K5NiGe2O8 (P-1) was studied in r2SCAN+U, where its volume equals 18.4 Å³/atom. In experiments on TbP (Fm-3m), the volume is 23.00 Å³/atom (diffraction). Within DFT (PBE), cubic TbP (Fm-3m, #225) is found to have a volume of 23.1 Å³/atom. TlBiPd2O6 (Cccm) was studied in r2SCAN+rVV10, where its volume equals 13.2 Å³/atom. tetragonal CsCu2F7 (I4/mmm, #139) was studied in DFT (r2SCAN), where its volume equals 14.2 Å³/atom. tetragonal Zr4Ru5Rh2As6 (I4/mmm, #139) was studied in DFT (PBE), where its volume equals 16.1 Å³/atom. orthorhombic Cr3CP (Cmcm, #63) (spin polarization neglected) was studied in DFT (r2SCAN), where its volume equals 10.3 Å³/atom. tetragonal Ba4LaSbSe4 (P4/nmm, #129) was studied in DFT (PBE), where its volume equals 36.5 Å³/atom. Within r2SCAN+U, triclinic Ba8Mn13Pd3O40 (P-1, #2) is found to have a volume of 13.1 Å³/atom. Within DFT (r2SCAN), NaLiB2O4 (P-1) is found to have a volume of 10.2 Å³/atom. Within r2SCAN+U, triclinic NaCuMn2F8 (P-1, #2) is found to have a volume of 12.4 Å³/atom. Li2SiF6 (P42/mnm) was studied in hybrid DFT (HSE06), where its volume equals 9.7 Å³/atom. rhombohedral Sc(OH)3 (R-3, #148) was studied in r2SCAN+rVV10, where its volume equals 8.6 Å³/atom.